DFT results

AgSb2As [P4mm, tetragonal]; r2SCAN meta-GGA; ΔHf: 0.13 eV atom⁻¹
LaMnSbO6 [P312, trigonal]; r2SCAN meta-GGA; ΔHf: -2.43 eV atom⁻¹
SmCo4B4 [P4_2/n, tetragonal]; r2SCAN meta-GGA; ΔHf: -0.42 eV atom⁻¹
MgAlO(PO4) [Pnnm, orthorhombic]; r2SCAN meta-GGA; ΔHf: -2.85 eV atom⁻¹; vs experiment: MgAlO(PO4) (phase not stated): formation enthalpy -2394 kJ/mol
Sr16LuRh7Ta8O48 [I4/m]; r2SCANh; ΔHf: -2.86 eV atom⁻¹
NaGe2N3 [Cmc2_1, orthorhombic]; r2SCAN meta-GGA; ΔHf: -0.33 eV atom⁻¹
SrSnS3 [Pnma]; r2SCAN meta-GGA; ΔHf: -1.30 eV atom⁻¹
LaIn3S6 [P2_1/m, monoclinic]; r2SCAN meta-GGA; ΔHf: -1.18 eV atom⁻¹
Y4Ga2O9 [P2_1/c, monoclinic]; HSE06 hybrid DFT; ΔHf: -3.14 eV atom⁻¹
Mg2Pd [Fd-3m]; r2SCAN meta-GGA; ΔHf: -0.53 eV atom⁻¹
Zr6Pd7Al16 [Fm-3m, cubic]; r2SCAN meta-GGA; ΔHf: -0.80 eV atom⁻¹
CaGeO3 [P2_1/c, monoclinic]; r2SCAN meta-GGA; ΔHf: -2.50 eV atom⁻¹; vs experiment: CaGeO3 (P-1): formation enthalpy -1280 kJ/mol (298 K, thermochemical tables)
quadruple perovskite CeCu3Mn4O12; r2SCAN meta-GGA; ΔHf: -1.93 eV atom⁻¹
Ti4TaN4 [I4/m, tetragonal]; r2SCAN meta-GGA; ΔHf: -1.70 eV atom⁻¹
Sr8Cr7O28(SO4) [P1]; r2SCAN meta-GGA; ΔHf: -2.54 eV atom⁻¹
Y4GeTe4 [C2/m]; r2SCANh; ΔHf: -1.63 eV atom⁻¹
ordered CdTe0.25Se0.75 [Pmm2, orthorhombic]; r2SCAN+rVV10; ΔHf: -0.67 eV atom⁻¹
Cu8Al [I4/mmm, tetragonal]; r2SCAN meta-GGA; ΔHf: -0.09 eV atom⁻¹
Ti8BN7 [Fm-3m, cubic], no spin; r2SCAN meta-GGA; ΔHf: -1.78 eV atom⁻¹
Mn2Fe3Al3 [Cm, monoclinic]; r2SCAN meta-GGA; ΔHf: -0.19 eV atom⁻¹
NaRe2O6 [Fm-3m, cubic]; r2SCAN meta-GGA; ΔHf: -1.84 eV atom⁻¹
Ta2NbTe6 [C2/m, monoclinic]; r2SCAN+rVV10; ΔHf: -0.47 eV atom⁻¹
CuCdAlTe3 [C222_1, orthorhombic]; HSE06 hybrid DFT; ΔHf: -0.53 eV atom⁻¹
Cu2Hg2SF6 [Fd-3m]; r2SCAN meta-GGA; ΔHf: -1.51 eV atom⁻¹
MgMnF6 [R-3, rhombohedral]; r2SCAN+U; ΔHf: -3.05 eV atom⁻¹
Cu8Sn3GeS12 [P1, triclinic]; HSE06 hybrid DFT; ΔHf: -0.43 eV atom⁻¹
TiZn2Al [P4/mmm]; r2SCAN meta-GGA; ΔHf: -0.36 eV atom⁻¹
GdCuS2 [P2_1/c, monoclinic]; HSE06 hybrid DFT; ΔHf: -1.57 eV atom⁻¹
Cu8Ga7RuO16 [P1]; r2SCAN meta-GGA; ΔHf: -1.22 eV atom⁻¹
Th3Tl5 [Cmcm, orthorhombic]; r2SCAN meta-GGA; ΔHf: -0.25 eV atom⁻¹
Zn2Ge2SbP3 [C2, monoclinic]; r2SCAN meta-GGA; ΔHf: -0.19 eV atom⁻¹
TlBi3O4Cl2 [P4/mmm, tetragonal]; HSEsol; ΔHf: -1.19 eV atom⁻¹